TaPd2 (Immm) (-0.75% biaxial strain in the (100) plane) was studied in SevenNet-l3i5 (machine-learned potential) (remark: without LO-TO splitting), where its highest Γ-point phonon frequency equals 204 cm⁻¹. Within HISS+SOC, Sn6S2SeTe3 (C2/m) (remark: doubtful: so small a gap may close between the k-points) is found to have a computed energy band gap of 0.07 eV. copper zinc tin sulphide (Pmn2_1) was studied in DFT-PBEsol, where its heat of formation equals -0.49 eV per atom. Measurements on Cu2ZnSnS4 (I-4) find a formation enthalpy of -467.6 kJ/mol. MgCdSSe (R3m) was studied in DFT-PBEsol (remark: without LO-TO splitting), where its highest Γ-point phonon frequency equals 310 cm⁻¹. ordered W0.5Mo0.5C (Amm2) was studied in DFT-r2SCAN, where its lattice parameter along the a axis equals 2.913 Å, its lattice parameter b equals 5.655 Å, its c-axis lattice parameter equals 10.08 Å, its ρ equals 12.15 g cm⁻³ and its mean nearest-neighbour distance equals 2.194 Å. Within DFT-PBEsol, Y4Si3GeO14 (Pm) is found to have a mean electronic dielectric constant ε∞ of 3.420 and a mean long-wavelength refractive index of 1.849. Within r2SCAN+D3(BJ)-ATM, HfTiSi2S8 (I-4m2) (-2.25% uniaxial deformation along [100]) is found to have an E_strain of 4.644 meV atom⁻¹ and a σ (uniaxial, tension positive) of -3.438 GPa. germanium disulphide (I-42d) (biaxially strained by -1.2% in the (110) plane) was studied in HISS, where its computed energy band gap equals 4.34 eV. When unstrained GeS2 (phase not stated) is measured, the band gap is 3.4 eV. Hf4Ta3WSi4 (I-42m) was studied in DFT-PBEsol (remark: doubtful: the cell and its end members may not have kept one structure), where its energy of mixing ΔE_mix (reference states: HfTaSi and HfWSi, both in space group P4/nmm) equals -26.75 meV atom⁻¹. Within DFT-r2SCAN, Ag6SbAsO8 (P23) is found to have a ρ of 6.738 g cm⁻³, a mean nearest-neighbour distance of 2.005 Å, a lattice parameter along the a axis of 6.210 Å, an average nearest-neighbor distance around As (CN = 4) of 1.706 Å and an average nearest-neighbor distance around Sb (CN = 4) of 1.892 Å. Mg4LaAg (P4/mmm) was studied in DFT-r2SCAN, where its ρ equals 4.041 g cm⁻³, its mean nearest-neighbour distance equals 3.045 Å, its lattice parameter along the a axis equals 3.404 Å, its c-axis lattice parameter equals 12.20 Å and its average distance from the La site to its 12 nearest neighbors equals 3.468 Å. Within DFT (LDA), In2TaNbO8 (P2) (biaxially strained by +0.75% in the (010) plane) is found to have a computed direct band gap of 3.434 eV. Sr5CaAg4Hg2 (C2/m) was studied in DFT-r2SCAN, where its average distance from the Hg site to its 8 nearest neighbors equals 3.370 Å. Ga4PAs2Sb (R3m) (same cell size and shape as In4PAs2Sb) was studied in M08-HX, where its computed energy band gap equals 1.39 eV. Within DFT-PBEsol, Na2AuCl (Fm-3m) is found to have a second-order elastic constant C44 of 2.15 GPa and a polycrystalline Poisson's ratio ν (Hill average) of 0.372. CdCu2O3 (Pmmn) was studied in optB88-vdW, where its DOS near EF (about ±0.4 eV) equals 0.316 states/eV per atom.